Computed values

According to r²SCAN, KNbW2Se6 [P-62m] has a r2SCAN high-frequency relative permittivity of 9.07.
At the r2SCAN+U level, monoclinic NiF3 [C2/c] shows a current spin polarization along the optimal direction of 0.0 %, a maximum altermagnetic splitting ΔE_max of 0.00 eV, a mean altermagnetic spin-splitting energy ⟨ΔE⟩ of 0.000 eV and an energy of the lowest non-altermagnetic order relative to the lowest altermagnetic order of -433.6 meV per magnetic atom.
At the r2SCAN+U+rVV10 level, rhombohedral K2Fe3F8 [R-3] shows a ρ_calc of 3.22 g/cc and an E_hull (compound itself excluded from the hull) of 69 meV/atom.
According to diffusion Monte Carlo on cohesion (with LDA's fixed nodes, against r2SCAN+rVV10), rhombohedral BeZr6Br12 [R-3] has a DMC correction to E_coh of -0.24 eV per atom.
At the r²SCAN level, triclinic Pt5Cu4As [P-1] shows a ρ_calc of 15.71 g/cc, an atomization energy per atom of 4.86 eV per atom and a Fermi-level density of states of 0.381 per eV per atom.
According to optB86b-vdW, hexagonal NbI3Br2 [P63/mmc] has a volume of 42.7 A^3/atom.
According to r²SCAN, Yb2FeAl3 [R-3m] has a site magnetic moment (max.) of 2.85 Bohr magnetons, a saturation magnetization of 0.25 T, a spin polarization ratio at the Fermi energy (absolute value) of 6 % and a lowest energy among non-FM spin configurations, referenced to FM of 54 meV per magnetic atom.
According to HSE, rhombohedral BaHfF6 [R-3] has a net magnetic moment μ of 0.00 Bohr magnetons per atom.
At the r²SCAN level, HfFe2Si2 [I4/mmm] shows a compression modulus of 167 GPa.
At the r2SCAN+U level, Pb2MnF6 [Cmce] shows a site magnetic moment (max.) of 4.21 Bohr magnetons, a saturation magnetization of 0.00 T and a lowest energy among non-FM spin configurations, referenced to FM of -19 meV per magnetic atom.
When SrSiO3 (C2/c) is measured, the volume is 14.92 Å³/atom (293 K, diffraction). At the r²SCAN level, SrSiO3 [P212121] shows a volume of 14.2 A^3/atom.
At the r2SCAN+U fit to orders, mean field level, monoclinic CoVF8 [P21] (transition: Néel) shows a mean-field Néel temperature T_N from energy mapping of 400 K.
According to r²SCAN, Co3CuBe2Si2 [P-4m2] has a volume of 9.8 A^3/atom.
According to r²SCAN, orthorhombic HfMoB2 [Amm2] has a volume of 11.4 A^3/atom.
According to r²SCAN, rhombohedral Na3CuC4 [R32] has a r2SCAN high-frequency relative permittivity of 3.26.
At the r2SCAN+U+rVV10 level, Cs2AgCrCl6 [Fm-3m] shows a net magnetic moment μ of 0.00 Bohr magnetons per atom.
At the GGA-PBEsol level, monoclinic NaZnPO4 [P21/c] shows a formation energy per atom of -2.13 eV per atom.
According to r2SCAN+U, orthorhombic KCoO2 [Ima2] has a formation energy per atom of -1.39 eV per atom.
At the r²SCAN level, hexagonal TiPdBe2 [P63/mmc] shows a formation energy per atom of -0.30 eV per atom.
At the r2SCAN linear response, mean field level, triclinic Fe3O2F5 [P-1] (transition: Curie) shows a mean-field Curie temperature from linear-response theory of 927 K.
According to r2SCAN+U, orthorhombic V3O4 [Fdd2] has a net magnetic moment μ of 0.00 Bohr magnetons per atom.
According to r2SCAN+rVV10, trigonal Si16Sb8As30Te9 [P-3] (non-spin-polarized) has a volume of 26.6 A^3/atom.
According to r²SCAN, cubic LuCu4In [F-43m] has a volume of 14.9 A^3/atom.
According to GGA-PBE, tetragonal Nb4Ni6Sn5 [I-4] has a ρ_calc of 8.22 g/cc and an atomization energy per atom of 5.03 eV per atom.